DFT results

| Compound | Symmetry | Theory | V/N [Å3/atom] | experiment |
|---|---|---|---|---|
| SrNiO$_3$ | C2/m, monoclinic | r2SCAN+U | 12 | - |
| ZrNF | R$\bar{3}$m, rhombohedral | r2SCAN+rVV10 | 13 | - |
| CsBaAu2 | Pmmn | PBE | 38 | - |
| Sc$_2$TeO$_6$ | P321, trigonal | r²SCAN | 12 | - |
| Tl$_3$SbO$_3$ | P2$_1$/c, monoclinic | r2SCAN+rVV10 | 22 | - |
| BaRu$_2$P$_2$ | I4/mmm, tetragonal | PBE | 20 | - |
| LuZrPd$_2$ | P4/mmm, tetragonal | r²SCAN | 19 | - |
| Ba$_2$Si | Cmcm, orthorhombic | PBE | 41 | - |
| TmPtP | P$\bar{6}$m2, hexagonal | r²SCAN | 18 | - |
| Y$_2$AlGe | Amm2, orthorhombic | PBE | 24 | - |
| La4C2Br5 | Immm | r2SCAN+rVV10 | 27 | - |
| La2GdYO6 | Pm | r²SCAN | 15 | - |
| Hf2NbMo2C4 | C2/m | PBEsol | 12 | - |
| AgScSe2 | R-3m | r2SCAN+rVV10 | 22 | - |
| NiPS | P213 | PBE | 14 | volume = 14.16 Å³/atom (diffraction) |
| CuBr | P6$_3$/mmc, hexagonal | r2SCAN+rVV10 | 21 | CuBr (F-43m): volume = 23.09 Å³/atom (diffraction) |
| K2BeH4 | P21/m | r2SCAN+rVV10 | 16 | - |
| Rh$_2$GaGe$_2$ | P$\bar{3}$m1, trigonal | r²SCAN | 16 | - |
| ordered GeSe$_{0.5}$S$_{0.5}$ | P2$_1$/m, monoclinic | rev-vdW-DF2 | 22 | - |
| Y$_2$RuIn | P4/mmm, tetragonal | r2SCAN+rVV10 | 23 | - |
| EuCu$_4$As$_2$ | R$\bar{3}$m, rhombohedral | r²SCAN | 16 | volume = 16.71 Å³/atom (diffraction) |
| Ag$_3$HgZn | P3m1, trigonal | r²SCAN | 18 | - |
| VNi$_5$ | C2/m, monoclinic | r²SCAN | 11 | - |
| TlPbLaF$_6$ | Imm2, orthorhombic | r²SCAN | 18 | - |
| MgZnCl4 | I-4 | r²SCAN | 27 | - |
| ZrIrCuSn | F$\bar{4}$3m, cubic | r²SCAN | 17 | - |
| PtRhF$_5$ | C2/c, monoclinic | r²SCAN | 14 | - |
| CaPtAlSi2 | I4mm | r²SCAN | 18 | - |
| BiScGeTe$_4$ | Cm, monoclinic | r2SCAN+rVV10 | 32 | - |
| HoThAl$_4$ | Immm, orthorhombic | r²SCAN | 22 | - |
| sulvanite-type Cu$_3$NbS$_4$ | - | HSE06+D3 | 20 | volume = 20.80 Å³/atom (294 K, diffraction) |
| SrNdAlO$_4$ | I4mm, tetragonal | r²SCAN | 12 | - |